Simulation summary

We ran r2SCAN+U on FeSrP2O7 [P2_1/c, No. 14] (remark: without LO-TO splitting) and found that its top zone-centre optical mode is 1162 cm^-1.
When Ni3Ag4Sb2O10 [C2/m, No. 12] is calculated with r2SCAN+U, the maximum phonon wavenumber is 696 cm^-1, the maximum ωLO(Γ) is 684 cm^-1, the average phonon frequency is 331 cm^-1, the Debye temperature θD from the average phonon frequency is 635 K, the maximum phonon gap width Δω_max is 0 cm^-1 and the zero-point energy correction is 61.6 meV atom⁻¹.
We ran r2SCAN+rVV10 and r2SCAN on Ca2Bi10O17 [P1] (remark: signs depend on the cell's orientation) and found that its e21 coefficient is 0.08 C m⁻², its e22 coefficient is 0.40 C m⁻², its e23 coefficient is 0.10 C m⁻², its e24 coefficient is 0.05 C m⁻², its e25 coefficient is -0.20 C m⁻² and its e26 coefficient is 0.56 C m⁻².
We ran r2SCAN+rVV10 on Ba4OBr6 [P6_3mc, No. 186] and found that its calculated Eg is 4.98 eV.
We ran DFT (r2SCAN) on alpha-AgK2F4 and found that its volume per atom is 17.6 A^3/atom. Experiment gives AgK2F4 (Cmce) a volume of 17.95 Å³/atom (200 K, diffraction).
When BaZnP2O7 [P-1] is calculated with DFT (r2SCAN), the static dielectric constant κ is 8.8.
When Cd3MgO4 [Cmmm, No. 65] is calculated with HSE06 with spin–orbit coupling, the undoped conductivity σ divided by scattering time τ at 900 K is 0.0032 ×10¹⁸ per Ω m s.
We ran HSE06 with spin–orbit coupling on CB electrons in SrB2C2 [I4/mcm, No. 140] and found that its Seebeck coefficient S at T = 300 K and doping concentration 1e+18 cm⁻³ is -509 μV K⁻¹, its Seebeck coefficient S at T = 300 K and doping concentration 1e+19 cm⁻³ is -312 μV K⁻¹, its Seebeck coefficient S at T = 300 K and doping concentration 1e+20 cm⁻³ is -129 μV K⁻¹ and its Seebeck coefficient S at T = 300 K and doping concentration 1e+21 cm⁻³ is -34 μV K⁻¹.
We ran r2SCAN with spin–orbit coupling on CuYSrTe3 [Cmcm, No. 63] (remark: The undoped crystal's own electrons and holes change the coefficient by 10 μV/K or more up to 10¹⁹ per cm³ at 900 K, and the second set's often at heavier doping and lower temperature too. Those values hang on the gap, and on giving electrons and holes the same relaxation time. r2SCAN usually makes a gap too narrow. HSE06 gives these bands a gap of 0.97 eV) and found that its Seebeck coefficient S of the undoped material at 600 K is 3 μV K⁻¹ and its Seebeck coefficient S of the undoped material at 900 K is -19 μV K⁻¹.
We ran r2SCAN+rVV10 and r2SCAN on MgAg2SiSe4 [I-42m, No. 121] and found that its maximum e33 over all directions is 0.27 C m⁻², its maximum longitudinal piezoelectric coefficient d33* is 7.9 pC/N, its largest shear component of the piezoelectric strain tensor is 14.1 pC/N, its magnitude of the hydrostatic piezoelectric strain constant is 0.0 pC/N, its largest longitudinal open-circuit electric field per unit uniaxial stress is 101 mV m/N and its maximum k_t² is 1.2 %.
We ran r2SCAN with spin–orbit coupling on electrons in Pd2As [Cmc21] (remark: The undoped crystal's own electrons and holes change the coefficient by 10 μV/K or more up to 10²¹ per cm³ at 300 K, up to 10²¹ at 600 K and up to 10²¹ at 900 K, and the second set's often at heavier doping and lower temperature too. Those values hang on the overlap, and on giving electrons and holes the same relaxation time. r2SCAN can close a real gap. HSE06 gives these bands no gap) and found that its Seebeck coefficient S at T = 900 K and doping concentration 1e+18 cm⁻³ is 0 μV K⁻¹, its Seebeck coefficient S at T = 900 K and doping concentration 1e+19 cm⁻³ is 0 μV K⁻¹, its Seebeck coefficient S at T = 900 K and doping concentration 1e+20 cm⁻³ is 0 μV K⁻¹ and its Seebeck coefficient S at T = 900 K and doping concentration 1e+21 cm⁻³ is -4 μV K⁻¹.
We ran r2SCAN with spin–orbit coupling on p-type conduction in ZnNaAs [P4/nmm, No. 129] (remark: The undoped crystal's own electrons and holes change the coefficient by 10 μV/K or more up to 10¹⁸ per cm³ at 900 K, and the second set's often at heavier doping and lower temperature too. Those values hang on the gap, and on giving electrons and holes the same relaxation time. r2SCAN usually makes a gap too narrow) and found that its Seebeck coefficient S at T = 900 K and doping concentration 1e+18 cm⁻³ is 440 μV K⁻¹, its Seebeck coefficient S at T = 900 K and doping concentration 1e+19 cm⁻³ is 498 μV K⁻¹, its Seebeck coefficient S at T = 900 K and doping concentration 1e+20 cm⁻³ is 308 μV K⁻¹ and its Seebeck coefficient S at T = 900 K and doping concentration 1e+21 cm⁻³ is 132 μV K⁻¹.
When NdAl3B4O12 [C2/c, No. 15] (at 300 K) is calculated with DFT (r2SCAN), the phonon thermal conductivity along the a axis is 8.2 W/m-K, the lattice thermal conductivity along [010] is 9.3 W/m-K and the LTC along the c-axis is 5.5 W/m-K.
We ran DFT (r2SCAN) on Pd2DySi2 [I4/mmm, No. 139] and found that its a-axis resistivity at 300 K is 21 μΩ cm and its electrical resistivity along the c axis at 300 K is 8.9 μΩ cm.
We ran r2SCAN with spin–orbit coupling on TaSr2O3N [Cmcm, No. 63] and found that its 900 K intrinsic carrier concentration is 2.1e+16 cm⁻³.
We ran DFT (r2SCAN) on ZnCu2GeTe2S2 [Fmm2, No. 42] (at 300 K) and found that its upper cut-off frequency enclosing 50% of the integrated spectral thermal conductivity κ(ω) is 37 cm^-1 and its upper cut-off frequency enclosing 90% of the integrated spectral thermal conductivity κ(ω) is 63 cm^-1.